Calculated properties

ZrSiC2 (P3m1), at 10 GPa / SOGGA11 / average volume per atom: 12.6 A^3/atom
Ir3Ru (Pmmm) / PBEsol / average volume per atom: 13.9 A^3/atom
Li6NCl3 (P-3m1) / HSE06 / average volume per atom: 14.1 A^3/atom
post-perovskite MgGeO3 (Cmcm) / HSE06 / average volume per atom: 9.1 A^3/atom; vs experimental value: MgGeO3 (C2/c): volume 10.88 Å³/atom (293 K, diffraction)
Mg2BaP2 (P-3m1) / r2SCAN / average volume per atom: 25.0 A^3/atom
Ti2Ru3IrAl2 (P4/mmm) / PBEsol / average volume per atom: 13.7 A^3/atom
Cu2LiKBr4 (I222), uniaxially strained by -1% along [010] / HSE06 / average volume per atom: 29.3 A^3/atom
Ir6TiHfSc4 (C2/m) / HSEsol / average volume per atom: 16.0 A^3/atom
Ag2SiS3 (Cc) / AM05 / average volume per atom: 20.9 A^3/atom
stannite SnCoAg2S4, (100)-plane biaxial strain: -0.8% / r2SCAN / average volume per atom: 22.4 A^3/atom
Sn2CdSe2Te (P3m1), (0001)-plane biaxial strain: +3% / r2SCAN-L / average volume per atom: 28.4 A^3/atom
InYO3 (R3c) / r2SCAN / average volume per atom: 13.6 A^3/atom; vs experimental value: InYO3 (P63cm): volume 13.86 Å³/atom (diffraction)
Mo6Ti (R-3m) / r2SCAN / average volume per atom: 15.6 A^3/atom
Cs2BaPtO4 (I-4m2) / MACE-MPA-0 (machine-learned potential) / average volume per atom: 21.6 A^3/atom
WTiC (P31m) / LDA / average volume per atom: 12.0 A^3/atom
Co2HfSi2 (I4/mmm), +0.75% biaxial strain in the (100) plane / PBEsol / average volume per atom: 13.1 A^3/atom